We ran AM05 on MoSiC2 in P63mc and found that its density of electronic states g(E) within roughly 0.2 eV on either side of the Fermi level is 0.347 states/eV per atom.

We ran MACE-MPA-0 (machine-learned potential) on IrNi3Ge2Si2 in Pm, no. 6 and found that its arithmetic mean of the Voigt and Reuss shear moduli is 68.70 GPa and its isotropic Young's modulus in the Voigt–Reuss–Hill (VRH) scheme is 180.4 GPa.

We ran r2SCAN on Ag2Cu3 in R-3m, no. 166 (strained +1.12% in shear between [1-100] and [0001]) and found that its density of electronic states g(E) within roughly 0.2 eV on either side of the Fermi level is 0.272 states/eV per atom, its strain energy per atom is 0.211 meV per atom and its shear stress component is 0.370 GPa.

When ZrSiC2 in P3m1, no. 156 is calculated with MACE-MPA-0 (machine-learned potential), the mean atomic volume is 13 A^3/atom.

We ran PBE on Ba3HfTi2O9 in Pmm2, no. 25 (uniaxial [010] strain of -0.8%) (remark: doubtful) and found that its hole effective mass (harmonic mean over directions) is 1.338 m0.

In the lab, BN (hexagonal (layered), P63/mmc) shows a smallest direct gap of 6.42 eV (film, 300 K, photocurrent excitation spectroscopy). We ran GFN1-xTB (tight binding) on r-BN in R3m, no. 160 and found that its calculated minimum direct band gap is 4.038 eV.

When BaCaMg4P4 in P2/m, no. 10 (under biaxial strain of +2% in the (100) plane) is calculated with r2SCAN, the hole effective mass (harmonic mean over directions) is 0.385 m0, the strain energy per atom is 7.249 meV per atom and the mean in-plane stress (negative in compression) is 2.444 GPa.

When Ba2InSbO6 in P4/mmm, no. 123 is calculated with MACE-MPA-0+D3(BJ) (machine-learned potential), the bulk elastic modulus is 119 GPa.

When BaSrHf2O6 in Fm-3m is calculated with r2SCAN, the calculated bandgap is 4.3 eV.

We ran PBE on Hf3Zr2C4N in R3m and found that its density of electronic states g(E) within roughly 0.2 eV on either side of the Fermi level is 0.159 states/eV per atom.

We ran r2SCAN on MgCd2HgS4 in P1 (P1 order with 67% unlike pairs) (remark: doubtful: it includes the strain energy of another functional's geometry) and found that its ΔE relative to the Cm configuration is -1.084 meV per atom.

We ran PET-OMAD-S (machine-learned potential) on Ga3PAs2 in Imm2, no. 44 and found that its mean atomic volume is 22 A^3/atom.

We ran PBE on MgZnPI in P3m1, no. 156 (at a pressure of 8 GPa) and found that its conduction-band effective mass is 0.20 m0.

When WSTe in Pm, no. 6 (under biaxial strain of +2% in the (001) plane) is calculated with PBE0@PBE, the calculated minimum direct band gap is 1.572 eV.

When CoNiGeSi in Pmc2_1, no. 26 is calculated with MS2, the density of electronic states g(E) within roughly 0.2 eV on either side of the Fermi level is 0.298 states/eV per atom.

When CaTiB4C4 in P4/m (-2% biaxial strain in the (001) plane) is calculated with PBEsol, the density of electronic states g(E) within roughly 0.2 eV on either side of the Fermi level is 0.134 states/eV per atom, the strain energy per atom is 19.73 meV per atom and the mean in-plane stress (negative in compression) is -17.59 GPa.

When HfMoSe3Te in P3m1, no. 156 (under biaxial strain of +1% in the (0001) plane) is calculated with rev-vdW-DF2, the density of electronic states g(E) within roughly 0.2 eV on either side of the Fermi level is 0.352 states/eV per atom, the strain energy per atom is 1.213 meV per atom and the mean in-plane stress (negative in compression) is 1.238 GPa.

When an atomically thin sheet of ZnGeCl6 is calculated with LDA (remark: doubtful), the hole effective mass (harmonic mean over directions) is 1.893 m0.

When InGa2N3 in Cm, no. 8 (uniaxial [010] strain of -2%) is calculated with PBEsol, the unit-cell edge length a is 14.50 Å, the lattice parameter b is 3.216 Å, the c-axis lattice parameter is 6.605 Å, the ρ is 6.558 g/cm^3, the nearest-neighbor distance averaged over all atoms is 1.973 Å and the shortest In–neighbor distance in the first coordination shell is 2.113 Å.

As measured, unstrained MnSi (P213) has a saturation moment per atom of 0.2 μB (below Curie temperature). When B20 MnSi (under biaxial strain of +1% in the (111) plane) is calculated with PBE, the net magnetization is 0.5 Bohr magnetons per atom.

We ran GFN1-xTB (tight binding) on SiSn in Fmmm, no. 69 (under biaxial strain of -2.4% in the (010) plane) (remark: doubtful: it relaxed to a cell whose proportions differ from the given one's by over 8%) and found that its mean atomic volume is 27 A^3/atom.

We ran SevenNet-0 (machine-learned potential) on ScInSiGeO7 in P1, no. 1 (under biaxial strain of -1.2% in the (001) plane) and found that its strain energy per atom is 2.261 meV per atom and its mean in-plane stress (negative in compression) is -2.406 GPa.

When ZrPtS4 in P2/c, no. 13 (at a pressure of 2 GPa) is calculated with PET-OMAD-S+D3(BJ) (machine-learned potential), the mean atomic volume is 18 A^3/atom.

We ran PBEsol on ZrWC in P3m1, no. 156 and found that its mean atomic volume is 14 A^3/atom.